Simulation summary

crystal; space group; system; functional; remark; volume [Å³/atom]; experiment
Mg5S4Se; R3m, no. 160; -; DFT (LDA); -; 23.1; -
ZnCoBa2S4; P4/mmm, no. 123; -; PET-OMat-S (machine-learned potential); -; 28.3; -
YSc4N5; Immm; +1.6% biaxial strain in the (001) plane; DFT-r2SCAN; -; 12.4; -
Cd4S3Se; Pmm2, no. 25; +1.6% biaxial strain parallel to (001); DFT-PBEsol; -; 25.8; -
ScCuNa2F6; Fm-3m, no. 225; -; PET-MAD-S 1.6 (machine-learned potential); -; 14.1; -
SeS2; C2, no. 5; -1% biaxial strain parallel to (010); DFT (LDA); -; 21.1; -
SnSiC2; P6_3mc, no. 186; -0.8% biaxial strain parallel to (0001); PBE+D3(BJ); -; 13.1; -
Al4Ni3Pt; R3, no. 146; +0.5% strain applied along the [0001] axis; DFT-PBEsol; -; 12.7; -
MgFeO2; C2/m, no. 12; -; MACE-MPA-0 (machine-learned potential); not the ground state; 10.4; -
Co; Fd-3m, no. 227; -; RPBE; -; 11.9; Co (Fm-3m): volume 11.17 Å³/atom (diffraction)
CdMg3Ge2Si2N8; P1, no. 1; -; PET-OMat-S (machine-learned potential); -; 11.8; -
NiCo2Mo2; I4/mmm, no. 139; -; CHGNet 0.3.0 (machine-learned potential); -; 12.8; -